When the (110) surface of LaUAs2 in P4/mmm (8.8 Å film) is calculated with PBEsol, the average DOS within approximately ±0.2 eV of the Fermi level is 2.009 states/eV per atom, the spin polarization near the Fermi level is 80.06 % and the highest spin moment of any atom is 2.176 μB.
We ran HSE06 on Na3Sr3Sb2Bi in P-62m and found that its atomic volume is 32.4 Å³ per atom.
When a Ni-for-B substitution in Ca3BPO3 in P6_3/mmc (1 in 6) is calculated with r²SCAN, the substitution energy E_sub is 6.73 eV.
When a Hf-for-In substitution in roquesite (CuInS2) (1 in 8) is calculated with AM05 (remark: doubtful: it includes the strain energy of another functional's geometry), the substitution energy E_sub is -0.81 eV.
We ran LDA on Cs2NaYCl6 in Fm-3m and found that its longitudinal sound velocity v_l (polycrystalline) is 3.703 km/s, its aggregate shear-wave velocity V_S is 2.044 km/s and its Θ_D (elastic) is 223.2 K.
When HfTa5Ir10 in P2/m is calculated with SevenNet-0 (machine-learned potential), the aggregate shear-wave velocity V_S is 1.160 km/s and the Θ_D (elastic) is 156.7 K.
We ran r2SCAN+D3(BJ) on a sheet of W2Mo3S2Se8 in Cm (1 layer) and found that its hole conductivity effective mass (directional harmonic mean) is 0.521 m₀.
When Zn substituting for Mg in Mg2MnRh3 in P4/mmm (1 in 8) is calculated with r²SCAN, the average DOS within approximately ±0.4 eV of the Fermi level is 0.673 states/eV per atom, the net spin magnetisation per cell is 0.091 μB and the highest spin moment of any atom is 3.910 μB.
When the (10-10) facet of TaCo in P6_3/mmc (4.3 Å film) is calculated with r²SCAN, the average nearest-neighbour interatomic distance is 2.495 Å, the distance between the top and bottom atomic planes of the slab is 3.224 Å and the shortest nearest-neighbor distance is 2.290 Å.
When the (101) facet of Na2PdH4 in I4/mmm (12.3 Å film) is calculated with HSE06, the distance between the top and bottom atomic planes of the slab is 10.05 Å and the shortest nearest-neighbor distance is 1.639 Å.
When the (110) facet of Ni5In3Sn2 in Cmcm (7.9 Å film) is calculated with HISS, the theoretical energy gap is 0.00 eV.
We ran PBEsol on Sr2MgAu in P4/mmm and found that its bulk modulus B is 29 GPa.
When the (110) facet of Sc2PdAu in P4/mmm (4.7 Å film) is calculated with HISS, the work function Φ is 3.53 eV.
When a sheet of CuC4N2H4Cl2 in C2/m (1 layer) is calculated with r2SCAN+D3(BJ), the CBM depth below vacuum is 4.62 eV.
When rhombohedral InSe is calculated with r2SCAN+rVV10, the lattice parameter a is 4.016 Å and the cell length c is 25.37 Å. As measured, InSe (R3m) has a = 4.001 Å (γ, single crystal).
We ran optB88-vdW on a P-for-Te substitution in tetradymite Bi2Te2S (1 in 14) and found that its theoretical widest gap in the density of states around E_F is 0.353 eV and its theoretical ε(lowest unoccupied) − ε(highest occupied) is 0.000 eV. As measured, undoped Bi2Te2S (R-3m) has a band gap of 0.22 eV (polycrystal, from the Seebeck coefficient against temperature).